Computed values

HSEsol gives AgZn2InTe4 (space group I-42m) a calculated smallest direct band-gap energy Eg,dir of 1.49 eV, a ρ of 5.92 g/cm^3 and an energy above the convex hull of competing phases of 8 meV/atom.

the Hubbard-I limit (on PBEsol, with multiplets scaled to measurement) gives EuAc3O4S2 (space group P3m1) a Hubbard-I lanthanide valency of 3 and an energy to transfer an electron from the filled bands into the 4f shell of 2.4 eV.

HSE06 hybrid DFT predicts that CsGaTe2 (space group C2/c) has a calculated smallest direct band-gap energy Eg,dir of 2.28 eV.

r2SCAN meta-GGA predicts that Mn4Rh (space group Cmmm) (remark: the magnetic order is undecided) has a net magnetic moment μ of 0.00 μ_B/atom.

r²SCAN+rVV10 predicts that Mn2FeCo3Si2 (space group P-4m2) has a maximum magnetic moment on an individual atom of 2.90 μ_B, a magnetization of 1.22 T, a spin polarization ratio at the Fermi energy (absolute value) of 100 % and an energetic preference for ferromagnetism over the lowest-lying alternative ordering of 841 meV per magnetic atom.

Experiment gives PdO (P42/mmc) a formation enthalpy of -118.6 kJ/mol (298 K, static methods). r2SCAN meta-GGA gives PdO (space group Fm-3m) an enthalpy of formation of -0.17 eV atom⁻¹.

vdW-DF-cx gives Bi4SnTe7 (space group P-3m1) a volume per atom of 33.5 Å3/atom.

r²SCAN+rVV10 gives kesterite Cu2ZnSnSe4 (space group I-4) a net magnetic moment μ of 0.00 μ_B/atom.

r2SCAN meta-GGA predicts that HfNb4BC4 (space group R-3m) has a volume per atom of 11.7 Å3/atom.

r2SCAN meta-GGA gives Sc(HF2)F2 (space group R3) a bulk modulus B of 18 GPa.

r2SCAN meta-GGA predicts that CaEu4F10 (space group Immm) has a ρ of 5.90 g/cm^3, an energy above the convex hull of competing phases of 9 meV/atom and a crystal binding energy relative to isolated atoms of 5.42 eV atom⁻¹.

r2SCAN meta-GGA predicts that Cs2HgF4 (space group I4/mmm) has a volume per atom of 22.4 Å3/atom.

r2SCAN meta-GGA predicts that La3WN5 (space group Amm2) has a net magnetic moment μ of 0.00 μ_B/atom.

DFT (PBE) gives RbCaI3 (space group Pnma) a net magnetic moment μ of 0.00 μ_B/atom.

HSE06 hybrid DFT gives W3Se2S4 (space group Cmcm) a calculated VBM–CBM gap of 1.42 eV.

r2SCAN meta-GGA predicts that TlBa2NbO6 (space group Fm-3m) has a calculated VBM–CBM gap of 2.76 eV.

r2SCAN meta-GGA gives CoMnSe2 (space group I-42d) a ρ of 4.92 g/cm^3, an energy above the convex hull of competing phases of 5 meV/atom and a crystal binding energy relative to isolated atoms of 3.87 eV atom⁻¹.

DFT (PBE) gives Dy4Ni2InGe4 (space group C2/m) (remark: 4f moments left out) a net magnetic moment μ of 0.00 μ_B/atom.

HSE06 hybrid DFT predicts that TlLu6Sc5O18 (space group Cm) has a volume per atom of 13.2 Å3/atom.

r2SCAN meta-GGA gives elpasolite Cs2KYF6 a bulk modulus B of 34 GPa.

r²SCAN+rVV10 predicts that Hg2CdZnTe4 (space group I-42m) has a ρ of 6.87 g/cm^3, an energy above the convex hull of competing phases of 6 meV/atom and a crystal binding energy relative to isolated atoms of 2.15 eV atom⁻¹.

r²SCAN+rVV10 predicts that HgPt2I6 (space group Pc) has a ρ of 6.89 g/cm^3 and a crystal binding energy relative to isolated atoms of 2.59 eV atom⁻¹.

DFT (PBE) gives Cr3O5 (space group C2/c) a calculated VBM–CBM gap of 0.19 eV.

HSEsol gives TlCu3S2 (space group P-3m1) a calculated smallest direct band-gap energy Eg,dir of 1.73 eV, a ρ of 5.57 g/cm^3 and an energy above the convex hull of competing phases of 37 meV/atom.

r2SCAN meta-GGA predicts that LaYOs4B4 (space group F222) has a ρ of 11.43 g/cm^3, an energy above the convex hull of competing phases of 11 meV/atom, a crystal binding energy relative to isolated atoms of 7.05 eV atom⁻¹ and an electronic DOS g(EF) of 0.31 per eV per atom.

r2SCAN meta-GGA predicts that NiPd2Be3 (space group P4/mmm) has a calculated VBM–CBM gap of 0.00 eV.

r2SCAN meta-GGA gives double perovskite Ca2MnWO6 a ρ of 5.77 g/cm^3, an energy above the convex hull of competing phases of -14 meV/atom and a crystal binding energy relative to isolated atoms of 6.03 eV atom⁻¹.

r²SCAN+rVV10 predicts that Hg4O2BrF (space group C2) has an enthalpy of formation of -0.66 eV atom⁻¹.

r2SCAN meta-GGA predicts that MnPtReO7 (space group C2/m) has a net magnetic moment μ of 0.00 μ_B/atom.

Experiment gives BaAl2S4 (cubic, Pa-3) a band gap of 4.1 eV. DD-r²SCANH with spin-orbit coupling gives BaAl2S4 (space group Cccm) a calculated VBM–CBM gap of 5.65 eV.

r2SCAN meta-GGA gives Zr3Bi (space group I-4) a net magnetic moment μ of 0.00 μ_B/atom.

In experiments on Ta2Al (P42/mnm), the density is 12.774 g/cm³ (X-ray). DFT (PBE) predicts that Ta2Al (space group Cmmm) has a ρ of 12.50 g/cm^3, an energy above the convex hull of competing phases of 25 meV/atom, a crystal binding energy relative to isolated atoms of 6.79 eV atom⁻¹ and an electronic DOS g(EF) of 0.64 per eV per atom.